Computed values

Cd₅SSe₃Te [Cm, monoclinic]; mBEEF; theoretical maximum gap around the Fermi energy: 0.554 eV; theoretical HOMO-LUMO gap: 0.554 eV
indium dibromide (InBr₂) [Pnna, orthorhombic], Pb at the In position (PbIn) (4-fold site), 1 in 16; MACE-MPA-0 (machine-learned potential); substitutional energy: 0.42 eV
niobium diboride (NbB₂) [P6₃/mmc, hexagonal]; PBEsol; theoretical energy gap: 0.00 eV [lab value: NbB2 (P6/mmm): band gap = 0 eV (a metal, no gap)]
NbLaSr₂N₄ [Pmn2₁, orthorhombic], neutral La self-interstitial (Laᵢ), 32-atom cell; r2SCAN; maximum spin magnetic moment on a single atom: 0.116 μ_B
BiK₃As₆Se₁₂ [P3̄, trigonal], neutral Se-site vacancy (VSe) (4-fold site), 44-atom cell, from the pure elements; AM05 (remark: doubtful: it includes the strain energy of another functional's geometry); defect formation enthalpy ΔH_f: 1.11 eV
Bi₂Cd [I4₁22, tetragonal], In at the Cd position (InCd), 1 in 8; PBEsol; DOS near E_F (about ±0.4 eV): 0.219 states/eV per atom
Pd₂TiSc [P4/mmm, tetragonal]; PET-OMat-S (machine-learned potential) (remark: without LO-TO splitting); ω_max(Γ): 238 cm⁻¹
Sc3Sn3Si2 [P-62m]; PET-OMAD-S (machine-learned potential) (remark: doubtful: the cell and its end members may not have kept one structure); mixing energy relative to Sc₃Si₅ and Sc₃Sn₅ in the P6̄2m structure: 31.65 meV per atom
Mg6IrBi2 [P31m], Co substituting for Ir, 1 in 6; PBEsol; substitutional energy: 1.36 eV
CoNi5Cu4 [P4/mmm]; EAM (force field); volume per atom: 11.3 Å³ per atom
InScMgCa [F4̄3m, cubic], Li at the Mg position (LiMg), 1 in 8; HSE06; substitutional energy: -0.04 eV
PdEuP(112̄0) surface [P6₃/mmc, hexagonal], 6.2 Å film; HSE06; maximum spin magnetic moment on a single atom: 6.889 μ_B
SnFBr [P2₁/m, monoclinic], 2D sheet, 2 layers; TPSS; electron affinity (EA): 2.06 eV
LaPo [Fm-3m]; LDA+SOC; DOS near E_F (about ±0.4 eV): 0.821 states/eV per atom
Zr3TiRh4 [P4/mmm]; PBEsol (remark: without LO-TO splitting); ω_max(Γ): 246 cm⁻¹
AlZn₂CaSi(100) surface [I4̄m2, tetragonal], 6.0 Å film; HSE06; theoretical energy gap: 0.00 eV
Cr₂Ta [Fd3̄m, cubic], Cd at the Cr position (CdCr), 1 in 16; MS-PBEl; DOS near E_F (about ±0.4 eV): 0.834 states/eV per atom
Mg2LaPt [Cmcm], (010) surface, 15.5 Å film; r2SCAN+SOC; DOS near E_F (about ±0.2 eV): 0.579 states/eV per atom
AlCd₂AgS₄(100) surface [I4̄2m, tetragonal], 5.7 Å film; HSE03; electron affinity (EA): 4.41 eV
BaNiO3 [P63mc], Cd substituting for Ni, 1 in 6; DSH (remark: doubtful: the cells may be in different spin or electronic states, so their differences needn't come from the stated change); theoretical maximum gap around the Fermi energy: 0.942 eV; theoretical HOMO-LUMO gap: 0.761 eV
FeYF₆ [C2/m, monoclinic], 2D sheet, 2 layers; r2SCAN+rVV10; energy of cleavage: -0.10 J m-2
Ag₂SrGeSi(100) surface [I4mm, tetragonal], 8.7 Å film; vdW-DF2; electron work function: 4.13 eV
CdSrBaAs₂(100) surface [Cmc2₁, orthorhombic], 9.0 Å film; HSEsol (remark: doubtful: it includes the strain energy of another functional's geometry); surface formation energy: 0.86 J m-2
In5AlP5Sb [P3m1], neutral Al vacancy, 48-atom cell, from the pure elements; mBEEF (remark: doubtful: it includes the strain energy of another functional's geometry); defect formation enthalpy ΔH_f: 4.11 eV
AgBrCl [Cm, monoclinic], 2D sheet, 4 layers; r2SCAN; DOS near E_F (about ±0.2 eV): 0.719 states/eV per atom
GaNb₅Sb₂ [C2/c, monoclinic]; r2SCAN+SOC; DOS near E_F (about ±0.4 eV): 0.534 states/eV per atom
Zn₂Cu₄Y [I4/mmm, tetragonal], neutral Cu-site vacancy (VCu), 28-atom cell; r2SCAN; avg. 1NN radial relaxation around the defect (+ outward, − inward): -0.016 Å; maximum atomic displacement in the host lattice: 0.186 Å
Hf2O, (001) film, about 8 Å thick, with Ti for the outermost Hf; PBEsol; average nearest-neighbor distance ⟨d_NN⟩: 2.129 Å; geometric thickness (center to center of the outermost atoms): 5.891 Å; distance from a substituted site to the nearest host atom in the film: 2.061 Å
AgPS(100) surface [Pnma, orthorhombic], 11.8 Å film; PBEsol; DOS near E_F (about ±0.2 eV): 0.070 states/eV per atom
Cu5Al2Si [I4/mmm], (100) surface, 9.4 Å film; optB86b-vdW (remark: doubtful: it includes the strain energy of another functional's geometry); surface formation energy: 1.48 J m-2
Zr4AuAs [P4/mcc], (101) surface, 6.3 Å film; LDA (remark: doubtful: it includes the strain energy of another functional's geometry); surface formation energy: 2.00 J m-2
Pd₃Mg₄ [R3̄, rhombohedral], Li at the Pd position (LiPd), 1 in 12; PET-OMat-S (machine-learned potential); substitutional energy: 1.10 eV